Benchmark for 1T-HfSe2 (P-3m1)

Lattice constant a
- calculated, HSE06+D3: 3.736 Å
- calculated, rev-vdW-DF2: 3.734 Å
- calculated, r²SCAN+D3(BJ): 3.744 Å
- calculated, PBE+D3(BJ): 3.715 Å
- calculated, r²SCAN+rVV10: 3.752 Å
- calculated, rVV10: 3.794 Å
- measured: 3.76 Å (1T, single crystal, 20 K, electron diffraction in EELS spectrometer)
- measured: 3.733 Å (C6)
- measured: 3.742 Å